[MACE-MPA-0 (machine-learned potential)] CaPbTi2O6 [Pmm2] (remark: doubtful: it relaxed to a cell whose proportions differ from the given one's by over 8%): shear modulus (VRH average) = 41.97 GPa, E_VRH = 106.8 GPa
[PET-OMAD-S (machine-learned potential)] Pd2Pt4Ge3 [Amm2]: shear modulus (VRH average) = 38.71 GPa, E_VRH = 108.8 GPa, highest phonon frequency at q = 0 for the cell used in the calculation = 245.6 cm⁻¹, Pd2Ge–Pt2Ge mixing energy (P-62m endmembers as reference) = 4.592 meV/atom
[PET-MAD-S 1.6 (machine-learned potential)] WRuO4 [Cmmm]: shear modulus (VRH average) = 96.34 GPa, E_VRH = 254.2 GPa
[r2SCAN] Ge3As4 [P-43m]: shear modulus (VRH average) = 35.36 GPa, E_VRH = 87.57 GPa, stiffness matrix element C11 = 92.24 GPa, stiffness matrix element C12 = 37.60 GPa, stiffness matrix element C44 = 42.01 GPa, ν_VRH = 0.238
[PET-OMat-S (machine-learned potential)] chromium(III) tantalate [Cmmm]: shear modulus (VRH average) = 90.66 GPa, E_VRH = 236.8 GPa, ν_VRH = 0.306, polycrystalline longitudinal sound velocity = 6.677 km/s, shear sound speed (polycrystalline) = 3.529 km/s, Debye temperature from elastic constants = 523.5 K [experiment: CrTaO4 (alloy, P42/mnm): shear modulus 107 GPa, Young's modulus 268 GPa]
[MACE-MPA-0 (machine-learned potential)] CoIr2Ni5Si8 [Pm]: shear modulus (VRH average) = 72.57 GPa, E_VRH = 190.7 GPa, highest phonon frequency at q = 0 for the cell used in the calculation = 413.1 cm⁻¹, ν_VRH = 0.314, polycrystalline longitudinal sound velocity = 5.827 km/s, shear sound speed (polycrystalline) = 3.036 km/s
[SevenNet-l3i5 (machine-learned potential)] Ti2NbVGe8 [C222]: shear modulus (VRH average) = 58.17 GPa, E_VRH = 149.4 GPa, highest phonon frequency at q = 0 for the cell used in the calculation = 324.1 cm⁻¹, TiVGe4–TiNbGe4 mixing energy (F222 endmembers as reference) = -0.183 meV/atom, ν_VRH = 0.284, polycrystalline longitudinal sound velocity = 5.199 km/s
[MACE-MPA-0 (machine-learned potential)] TiGeN2O [Cm]: shear modulus (VRH average) = 46.26 GPa, E_VRH = 116.3 GPa, ν_VRH = 0.257
[PET-OMat-S+D3(BJ) (machine-learned potential)] ordered Al0.375In0.625P0.25As0.25Sb0.5 [Cm]: shear modulus (VRH average) = 25.61 GPa, E_VRH = 66.34 GPa, highest phonon frequency at q = 0 for the cell used in the calculation = 352.8 cm⁻¹, In4PAsSb2–Al4PAsSb2 mixing energy (Pm endmembers as reference) = 21.96 meV/atom
[PBEsol] ordered In0.5Ga0.5N [Pmn21]: shear modulus (VRH average) = 74.97 GPa, E_VRH = 193.9 GPa
[PET-OMat-S (machine-learned potential)] Fe2PtPd [Pmmm]: shear modulus (VRH average) = 124.1 GPa, E_VRH = 188.3 GPa, ν_VRH = -0.241, polycrystalline longitudinal sound velocity = 3.984 km/s, shear sound speed (polycrystalline) = 3.079 km/s, Debye temperature from elastic constants = 415.3 K
[LDA] epsilon-diindium trisulfide: shear modulus (VRH average) = 26.25 GPa, E_VRH = 71.47 GPa, stiffness matrix element C11 = 135.3 GPa, stiffness matrix element C12 = 79.00 GPa, stiffness matrix element C13 = 58.09 GPa, stiffness matrix element C33 = 117.9 GPa
[SevenNet-l3i5 (machine-learned potential)] Ge2HfSiN4O2 [P1]: shear modulus (VRH average) = 42.28 GPa, E_VRH = 107.6 GPa, highest phonon frequency at q = 0 for the cell used in the calculation = 935.0 cm⁻¹, ν_VRH = 0.272, polycrystalline longitudinal sound velocity = 5.287 km/s, shear sound speed (polycrystalline) = 2.958 km/s
[PET-OMAD-S (machine-learned potential)] SnSi2CGe2 [I-4m2]: shear modulus (VRH average) = 31.16 GPa, E_VRH = 83.83 GPa, stiffness matrix element C11 = 117.2 GPa, stiffness matrix element C12 = 77.26 GPa, stiffness matrix element C13 = 73.45 GPa, stiffness matrix element C33 = 128.7 GPa
[PET-MAD-S 1.6+D3(BJ) (machine-learned potential)] TiMo3S6Se2 [Cm]: shear modulus (VRH average) = 26.92 GPa, E_VRH = 66.64 GPa, ν_VRH = 0.238
[PET-OMat-S (machine-learned potential)] TiSnP2N6 [Imm2]: shear modulus (VRH average) = 71.62 GPa, E_VRH = 187.7 GPa, highest phonon frequency at q = 0 for the cell used in the calculation = 1049 cm⁻¹, TiPN3–SnPN3 mixing energy (Amm2 endmembers as reference) = 9.476 meV/atom, ν_VRH = 0.310, polycrystalline longitudinal sound velocity = 8.253 km/s
[Stillinger-Weber (force field)] ordered Cd0.2Hg0.2Zn0.6S [R3m]: shear modulus (VRH average) = 31.71 GPa, E_VRH = 84.52 GPa, stiffness matrix element C11 = 134.6 GPa, stiffness matrix element C12 = 61.53 GPa, stiffness matrix element C13 = 58.47 GPa, stiffness matrix element C33 = 130.9 GPa
[PET-OMat-S (machine-learned potential)] VMn2AlO6 [R3] (remark: not the ground state): shear modulus (VRH average) = 72.78 GPa, E_VRH = 189.3 GPa, stiffness matrix element C11 = 305.3 GPa, stiffness matrix element C12 = 143.9 GPa, stiffness matrix element C13 = 90.48 GPa, stiffness matrix element C33 = 208.3 GPa
[PET-MAD-S 1.6 (machine-learned potential)] Ta5NbN6 [P-62m]: shear modulus (VRH average) = 179.4 GPa, E_VRH = 442.7 GPa, stiffness matrix element C11 = 496.7 GPa, stiffness matrix element C12 = 203.3 GPa, stiffness matrix element C13 = 117.5 GPa, stiffness matrix element C33 = 623.6 GPa
[Stillinger-Weber (force field)] Hg3Zn3Se3TeS2 [P31m]: shear modulus (VRH average) = 25.29 GPa, E_VRH = 67.21 GPa, highest phonon frequency at q = 0 for the cell used in the calculation = 419.1 cm⁻¹, HgZnSeTe–HgZnSeS mixing energy (P3m1 endmembers as reference) = -5.420 meV/atom, ν_VRH = 0.329, polycrystalline longitudinal sound velocity = 3.836 km/s
[PBEsol] β-carborundum: shear modulus (VRH average) = 189.2 GPa, E_VRH = 440.5 GPa, stiffness matrix element C11 = 389.5 GPa, stiffness matrix element C12 = 132.7 GPa, stiffness matrix element C44 = 245.4 GPa, ν_VRH = 0.164 [experiment: shear modulus 192 GPa (zinc blende (3C, beta), quoted earlier experiment), Young's modulus 414 GPa (polycrystal, chemically vapor-deposited), C11 390 GPa (cubic), C12 136 GPa (3C), C44 256 GPa (zinc blende (3C, beta), quoted earlier experiment), Poisson's ratio 0.17 (β)]
[PET-OMat-S (machine-learned potential)] MoRuGe2 [P21]: shear modulus (VRH average) = 77.03 GPa, E_VRH = 201.3 GPa, ν_VRH = 0.307, polycrystalline longitudinal sound velocity = 5.426 km/s, shear sound speed (polycrystalline) = 2.865 km/s, Debye temperature from elastic constants = 385.5 K
[SevenNet-0 (machine-learned potential)] Na2FeCdAs2 [P-4m2]: shear modulus (VRH average) = 10.29 GPa, E_VRH = 26.96 GPa, stiffness matrix element C11 = 41.38 GPa, stiffness matrix element C12 = 12.76 GPa, stiffness matrix element C13 = 14.78 GPa, stiffness matrix element C33 = 46.55 GPa
[PBE] BaSrCuO3 [C2/m] (remark: doubtful): shear modulus (VRH average) = 44.40 GPa, E_VRH = 113.9 GPa, ν_VRH = 0.282, polycrystalline longitudinal sound velocity = 5.066 km/s, shear sound speed (polycrystalline) = 2.790 km/s, Debye temperature from elastic constants = 364.9 K
[SevenNet-l3i5 (machine-learned potential)] LaLuAl2O6 [R3]: shear modulus (VRH average) = 95.85 GPa, E_VRH = 240.6 GPa, highest phonon frequency at q = 0 for the cell used in the calculation = 712.9 cm⁻¹, LuAlO3–LaAlO3 mixing energy (R3c endmembers as reference) = 25.59 meV/atom, ν_VRH = 0.255, polycrystalline longitudinal sound velocity = 6.390 km/s
[PET-MAD-S 1.6 (machine-learned potential)] ordered PdPtGe0.5Si1.5 [Pm]: shear modulus (VRH average) = 68.32 GPa, E_VRH = 178.8 GPa, highest phonon frequency at q = 0 for the cell used in the calculation = 367.8 cm⁻¹, Pt4GeSi3–Pd4GeSi3 mixing energy (Pm endmembers as reference) = -16.16 meV/atom, ν_VRH = 0.309, polycrystalline longitudinal sound velocity = 4.885 km/s
[SevenNet-0 (machine-learned potential)] NaLiAl2Si4O12 [C2]: shear modulus (VRH average) = 72.36 GPa, E_VRH = 180.8 GPa, highest phonon frequency at q = 0 for the cell used in the calculation = 1053 cm⁻¹, NaAlSi2O6–LiAlSi2O6 mixing energy (C2/c endmembers as reference) = 5.314 meV/atom, ν_VRH = 0.249, polycrystalline longitudinal sound velocity = 8.305 km/s
[PET-MAD-S 1.6 (machine-learned potential)] TiMoSi2 [Pmn21] (remark: doubtful: it relaxed to a cell whose proportions differ from the given one's by over 8%): shear modulus (VRH average) = 98.20 GPa, E_VRH = 248.1 GPa
[SevenNet-0 (machine-learned potential)] BiRuO3 [R3c] (remark: doubtful: it relaxed to a cell whose proportions differ from the given one's by over 8%): shear modulus (VRH average) = 26.55 GPa, E_VRH = 73.99 GPa, stiffness matrix element C11 = 179.2 GPa, stiffness matrix element C12 = 134.4 GPa, stiffness matrix element C13 = 94.38 GPa, stiffness matrix element C33 = 110.3 GPa
[GFN1-xTB (tight binding)] diamond cubic elemental silicon [Fd-3m]: shear modulus (VRH average) = 47.00 GPa, E_VRH = 118.8 GPa, stiffness matrix element C11 = 129.3 GPa, stiffness matrix element C12 = 61.38 GPa, stiffness matrix element C44 = 58.43 GPa [experiment: shear modulus 64.5 GPa, Young's modulus 165 GPa (bulk), C11 165.8 GPa (diamond cubic, single crystal, 298 K, p-type, 410 ohm cm), C12 63.9 GPa (diamond, 300 K), C44 79.6 GPa (diamond, single crystal, pure)]
[PET-OMat-S (machine-learned potential)] YbTlSSe [R3m] (remark: doubtful: it relaxed to a cell whose proportions differ from the given one's by over 8%): shear modulus (VRH average) = 24.74 GPa, E_VRH = 61.86 GPa, stiffness matrix element C11 = 80.74 GPa, stiffness matrix element C12 = 22.59 GPa, stiffness matrix element C13 = 23.96 GPa, stiffness matrix element C33 = 69.77 GPa
[PBE] cubic gallium mononitride: shear modulus (VRH average) = 102.7 GPa, E_VRH = 256.7 GPa, stiffness matrix element C11 = 252.1 GPa, stiffness matrix element C12 = 130.1 GPa, stiffness matrix element C44 = 145.6 GPa, ν_VRH = 0.249 [experiment: C11 285 GPa (4.7 K, picosecond acoustics); GaN (F-43m): Young's modulus 293 GPa (film, Berkovich nanoindentation), C12 149 GPa (film, 515 nm, 295 K, surface Brillouin scattering), C44 157.7 GPa (film, 515 nm, 295 K, surface Brillouin scattering); GaN (P63mc): shear modulus 123 GPa (isotropic average of measured elastic constants), Poisson's ratio 0.255 (isotropic average of measured elastic constants)]